DFT results

Q: What does PBEsol give for copper incorporated on the calcium sublattice (Cu_Ca) in orthorhombic CaH2 (1 out of 8) (remark: doubtful: it includes the strain energy of another functional's geometry)?
A: The substitution energy E_sub is 3.54 eV.

Task: estimate the PBE+D3(BJ) result for a sheet of SrSbSe3 (R-3) (1 layer).
Answer: formation energy from the elements -0.70 eV/atom

Task: estimate the PET-OMat-S (machine-learned potential) result for zinc-blende CdSe (No. 216).
Answer: highest zone-center phonon frequency of the computed cell 168.2 cm^-1

Q: What does HSE06@PBE give for cubic ZrCs2I6?
A: The calculated direct band gap is 3.031 eV.

Task: estimate the r2SCAN result for tin incorporated on the antimony sublattice (Sn_Sb) (next to 1 Cd and 3 In) in CdInSrSb2 (No. 156) (8.33% Sn substitution).
Answer: cell length a 4.956 Å, cell length c 7.507 Å, average bond length at the dopant site (4 nearest neighbors) 2.927 Å and change in average atomic volume -0.397 %

Task: estimate the LDA result for a 2D sheet of Sn2S2SeTe (No. 8) (2L) (remark: doubtful).
Answer: work function φ 5.72 eV

Task: estimate the PBE result for bcc V.
Answer: near-Fermi-level density of states (DOS, window half-width ≈ 0.4 eV) 1.573 states/eV per atom

Q: What does LDA give for the neutral gallium vacancy (V_Ga) in AlGaN2 (No. 156) (36 atoms per supercell, pure elements as reference) (remark: doubtful: it includes the strain energy of another functional's geometry)?
A: The E_form is 7.87 eV.

Task: estimate the PBEsol result for Ge.
Answer: mean atomic volume 23.2 Å3/atom
As measured, Ge (Fd-3m) has a volume of 22.64 Å³/atom (298 K, diffraction).

Q: What does PBE+D3(BJ) give for arsenic incorporated on the sulfur sublattice (As_S) (site 1 of 2) in TaS2 (No. 166) (1 out of 16)?
A: The near-Fermi-level density of states (DOS, window half-width ≈ 0.4 eV) is 0.441 states/eV per atom.

Task: estimate the LDA (VWN) result for a 2D sheet of 1T-CoTe2 (2L).
Answer: calculated band-gap energy 0.00 eV
Experimentally, bulk CoTe2 (Pnnm) has a band gap of 0 eV (a metal, no gap).

Q: What does LDA give for Al4SnZnO8 (No. 12)?
A: The calculated widest band gap in the vicinity of the Fermi level is 1.148 eV and the calculated HOMO-LUMO energy gap ΔEHL is 0.336 eV.

Q: What does rev-vdW-DF2 give for iodine incorporated on the selenium sublattice (I_Se) (site 6 of 6) in MoWSe3Te (No. 156) (16.7% I substitution)?
A: The cell length a is 3.378 Å, the cell length c is 27.09 Å, the average bond length at the dopant site (3 nearest neighbors) is 2.856 Å and the change in average atomic volume is 2.948 %.

Task: estimate the PBE result for TcCo (No. 123).
Answer: ρ0λ along c 5.782 10⁻¹⁶ Ω m²

Q: What does PBE give for thortveitite-type In2Ge2O7 (110) (film thickness 5.3 Å)?
A: The valence band maximum below the vacuum level is 7.40 eV.

Q: What does PBEsol give for Bi2O2Te (101) (No. 139) (film thickness 3.8 Å)?
A: The valence band maximum below the vacuum level is 4.64 eV.